HSEsol run on Sr2CrN3 (space group P-1, #2), 12 GPa finished: calculated E_g^dir = 1.890 eV
r²SCAN run on high quartz (SiO2), uniaxial [1-100] strain of +1% (remark: doubtful) finished: m_h* (harmonic average over directions) = 2.436 m_0
PBE+D3 run on MgZn5O6 (space group P3m1, #156), (0001) in-plane biaxial strain of +1% finished: calculated E_g^dir = 1.254 eV
GGA-PBEsol run on Na2Mg2CSe (space group Pmm2, #25) finished: DOS within ~0.2 eV of E_F = 0.067 states/eV per atom
GGA-PBEsol run on half-Heusler ErNiSb (space group F-43m, #216), (001) in-plane biaxial strain of -1.5% (remark: doubtful) finished: DOS within ~0.2 eV of E_F = 1.557 states/eV per atom, spin polarisation near the Fermi level = -82.85 %
PET-OMAD-S (machine-learned potential) run on Li4WO4 (space group I4/m, #87) finished: lowest optical phonon frequency at Γ (imaginary shown as negative) = 226.4 cm^-1
GGA-PBEsol run on SrZrGe2Si2 (space group Imm2, #44) (remark: doubtful: it includes the strain energy of another functional's geometry) finished: ΔH_f = -0.35 eV per atom
GGA-PBE run on YLuV2O8 (space group I-4m2, #119), (001) in-plane biaxial strain of +2% finished: strain perpendicular to the (001) plane = -1.044 %
vdW-DF2 run on Ba2RuNbO6 (space group P4/mmm, #123), (110) in-plane biaxial strain of +3% finished: DOS within ~0.2 eV of E_F = 0.298 states/eV per atom, spin polarisation near the Fermi level = -36.30 %, maximum local spin moment = 0.876 Bohr magnetons, energy relative to the unstrained structure = 20.59 meV/atom, average in-plane stress (tensile positive) = 7.049 GPa
MS2 run on MgCdZn8O10 (space group P3m1, #156) finished: CBM effective mass = 0.16 m_0
MACE-MPA-0 (machine-learned potential) run on Co2GeSi (space group P21), +2.25% shear strain between [010] and [001] finished: energy relative to the unstrained structure = 2.019 meV/atom, stress in shear = 2.487 GPa
RPBE run on Al3P2N, sheet finished: VBM depth below vacuum = 4.70 eV
r²SCAN run on Pd2Au3Ag (space group C2/m), +0.5% biaxial strain in the (001) plane finished: length of lattice vector a = 4.996 Å, b-axis lattice constant = 8.679 Å, cell length c = 4.898 Å, density ρ = 15.13 g cm⁻³, mean nearest-neighbour (NN) spacing = 2.841 Å, minimum first-shell distance around Au = 2.837 Å
r²SCAN run on HgSbS2 (space group R-3m), on the lattice of AuSbS2 finished: DOS within ~0.2 eV of E_F = 0.418 states/eV per atom, Fermi velocity averaged over the Fermi surface = 7.203 10⁵ m/s
LDA run on WGeSi (space group I4mm, #107) finished: DOS within ~0.2 eV of E_F = 0.188 states/eV per atom, Fermi velocity averaged over the Fermi surface = 4.715 10⁵ m/s
r2SCAN+rVV10 run on GeBiGa3Te7 (space group P3m1, #156), (0001) in-plane biaxial strain of +1.5% finished: length of lattice vector a = 4.161 Å, cell length c = 23.26 Å, density ρ = 6.590 g cm⁻³, mean nearest-neighbour (NN) spacing = 2.855 Å, minimum first-shell distance around Ga = 2.736 Å, maximum distance from Ga to its first-shell neighbors = 3.073 Å
GGA-PBEsol run on CaLi2 (space group Imma, #74) finished: average volume per atom = 27.2 Å³ per atom [measured: CaLi2 (Fd-3m): volume = 28.94 Å³/atom (diffraction)]
LDA run on TiO2 (space group P3221, #154) finished: density ρ = 2.294 g cm⁻³, mean nearest-neighbour (NN) spacing = 1.796 Å, length of lattice vector a = 5.668 Å, cell length c = 6.235 Å, average of the 4 shortest interatomic distances from the Ti site = 1.796 Å [measured: TiO2 (rutile, P42/mnm): density = 4.23 g/cm³ (natural mineral)]
PBEsol+U run on Pb2TiSnO6 (space group P4/mmm, #123) finished: CBM effective mass = 0.30 m_0
SevenNet-l3i5 (machine-learned potential) run on fcc Ru finished: bulk elastic modulus = 318 GPa [measured: Ru (hcp, P63/mmc): bulk modulus = 320.8 GPa]
HSE06 run on ScGe2SbTe5 (space group P3m1, #156) finished: calculated electronic band gap = 0.64 eV
PET-OMat-S (machine-learned potential) run on Mo2F5 (space group C2/c) (remark: not the ground state; doubtful: it relaxed to a cell whose proportions differ from the given one's by over 8%) finished: bulk elastic modulus = 25 GPa
HSE06@PBE run on Li2InCl5 (space group I4/m) finished: calculated E_g^dir = 4.278 eV
MACE-MPA-0 (machine-learned potential) run on InGa4AlAs6 (space group P3m1, #156) finished: average volume per atom = 24.6 Å³ per atom